DFT results

Compound & Space group & Functional & Formation energy [eV per atom] & observed \\
\hline
cubic CeRu₄P₁₂ & Im3̄, no. 204 & BLYP & -0.57 & - \\
D024 HfPd$_{3}$ & P6$_{3}$/mmc & optB86b-vdW & -0.90 & formation enthalpy = -354 kJ/mol \\
magnesium sulfide (MgS) & F$\bar{4}$3m & r²SCAN+D3 & -1.65 & MgS (niningerite, Fm-3m): formation enthalpy = -348 kJ/mol (298.15 K) \\
BiPS$_{4}$ & Ibca & DFT-PBEsol & -0.33 & - \\
CuAl2-type Fe$_{2}$B & - & MACE-MPA-0 (a learned potential that was trained on PBE), at its own relaxed structure and not DFT's & -0.30 & formation enthalpy = -71.13 kJ/mol, or -0.2457 eV/atom (298 K) \\
iridium germanide (IrGe) & Pnma & DFT (r2SCAN) & -0.34 & formation enthalpy = -66.2 kJ/mol, or -0.343 eV per atom (by direct synthesis calorimetry) \\
delafossite LaCuO2 & R-3m & optB88-vdW & -2.53 & - \\
CuAl2O4 & Fd-3m & r²SCAN+U & -2.62 & formation enthalpy = -1824 kJ/mol (powder, DSC of the reaction with CO) \\
LiGaSe2 & Pna21 & PBE0 & -1.06 & - \\
alpha-Cd$_{3}$As$_{2}$ & I4$_{1}$/acd & r²SCAN0 & -0.24 & formation enthalpy = -41.84 kJ/mol, or -0.08673 eV/atom (tetragonal, 298 K) \\
cesium arsenide (Cs$_{3}$As) & P6$_{3}$cm & r²SCAN0 & -0.41 & - \\
rutile SnO$_{2}$ & P4$_{2}$/mnm & DFT (LDA) & -1.98 & formation enthalpy = -138 kcal/mol (298 K) \\
alpha-Ce$_{3}$Al & - & r²SCAN0 & -0.38 & formation enthalpy = -108 kJ/mol (powder, 300 K, direct isoperibol calorimetry) \\
Ca4Al6WO16 & I-43m & PBE+U & -3.18 & - \\
orthorhombic ZnGeN$_{2}$ & Pna2$_{1}$ & revTPSS & -0.17 & - \\
V-Co compound VCo$_{3}$ & P6$_{3}$/mmc & AM05 & -0.22 & - \\